Simulation summary

crystal & space group & system & lab value & method & remark & WF [eV] \\
\hline
Cu2TeSe & P-6m2 & (11-20) surface, 8.1 Å film & - & DFT-PBE & - & 5.17 \\
(100) B27 titanium monosilicide surface & - & d$_{slab}$ = 6.5 Å & - & DFT (LDA) & doubtful & 3.16 \\
C11b NbSi2 & I4/mmm & (001) surface, 4.1 Å film & NbSi2 (P6222): work function 4.18 eV (298 K) & PW91 & - & 4.47 \\
hcp Ag & P63/mmc & (0001) surface, 4.7 Å film & Ag (Fm-3m): work function 4.64 eV & DFT-PBEsol & doubtful: the k-mesh, or the interpolation on it, may be too coarse & 4.61 \\
(11$\bar{2}$0) α-molybdenum diboride surface & - & d$_{slab}$ = 7.5 Å & - & r²SCAN+SOC & - & 5.25 \\
RuO2 & P42/mnm & (100) surface, 6.7 Å film & RuO2 (P42/mnm): work function 5 eV & DFT-PBE & - & 5.72 \\
Sc3In2GaN6 & C2/m & (100) surface, 9.7 Å film & - & DFT-PBE & - & 4.24 \\
(100) PdNi$_{3}$ surface & Pmmn & d$_{slab}$ = 6.2 Å & - & DFT (LDA) & - & 5.40 \\
(100) HfZrSi$_{4}$ surface & Pmma & d$_{slab}$ = 7.3 Å & - & DFT-PBE & - & 4.28 \\
(001) ZrNi$_{4}$As$_{2}$ surface & P4$_{2}$/mnm & d$_{slab}$ = 5.6 Å & - & DFT-r2SCAN & - & 4.47 \\
(10$\bar{1}$0) α-ditantalum carbide surface & - & d$_{slab}$ = 13.4 Å & - & DFT (LDA) & - & 3.35 \\
(110) TiGeSi surface & F222 & d$_{slab}$ = 6.3 Å & - & DFT-PBEsol & - & 4.67 \\
(110) AuAlGa surface & F$\bar{4}$3m & d$_{slab}$ = 10.6 Å & - & WC & - & 4.58 \\
Ti2PtNiSi2 & P21/m & (010) surface, 7.4 Å film & - & DFT-PBEsol & - & 4.63 \\
CoFe & - & film, in (010) orientation,, ~12 Å thick ({110} of the parent cubic lattice) & - & DFT (LDA) & - & 4.92 \\
WTe2 & - & Sb substituting for W in a sheet, 1 in 12 & - & r²SCAN+rVV10 & - & 4.48 \\
NbP & I41md & (110) surface, 3.5 Å film & - & DFT (LDA) & - & 4.55 \\
(100) Ni$_{3}$Te$_{2}$ surface & P2$_{1}$/m & d$_{slab}$ = 12.2 Å & - & WC & - & 4.29 \\
(001) AuSn$_{2}$ surface & I4/mmm & d$_{slab}$ = 19.4 Å & - & rev-vdW-DF2 & - & 4.32 \\
(100) TaSiAs surface & P4/nmm & d$_{slab}$ = 10.4 Å & - & DFT-r2SCAN & - & 4.50 \\
KTl2Bi & Fm-3m & (110) surface, 11.5 Å film & - & revPBE & doubtful & 2.91 \\
Janus PtSSe & P3m1 & nanosheet, 3 layers thick & - & DFT (LDA) & doubtful & 4.64 \\
(010) marcasite iron ditelluride surface & Pnnm & d$_{slab}$ = 12.5 Å & - & DFT-PBE & doubtful & 4.73 \\
OsO2 & P42/mnm & (100) surface, 11.2 Å film & - & DFT-PBEsol & - & 5.43 \\
GaSbTe$_{3}$ & R3m & nanosheet, 3 layers thick & - & PBEsol+D3 & doubtful & 5.01 \\
(0001) D019 Ni$_{3}$Sn surface & - & d$_{slab}$ = 6.3 Å & - & DFT-PBE & - & 4.49 \\
(101) BaIr$_{2}$P$_{2}$ surface & I4/mmm & d$_{slab}$ = 11.3 Å & - & rSCAN & - & 4.15 \\
(001) PdNiSi$_{2}$ surface & P2$_{1}$/m & d$_{slab}$ = 5.9 Å & - & DFT-r2SCAN & - & 4.64 \\
Au$_{2}$Al & - & film, in (001) orientation,, ~9 Å thick, outermost Au replaced by Ga & - & DFT-PBEsol & doubtful & 4.43 \\
(11$\bar{2}$0) NiCoSi$_{4}$ surface & R$\bar{3}$m & d$_{slab}$ = 5.7 Å & - & DFT-PBE & - & 4.87 \\
(110) CoCuAl$_{2}$ surface & P4/mmm & d$_{slab}$ = 8.0 Å & - & rev-vdW-DF2 & - & 4.88 \\
hcp Y & P63/mmc & (10-10) surface, 9.3 Å film & Y (P63/mmc): work function 3.1 eV (photoelectric measurement) & rVV10 & - & 3.50 \\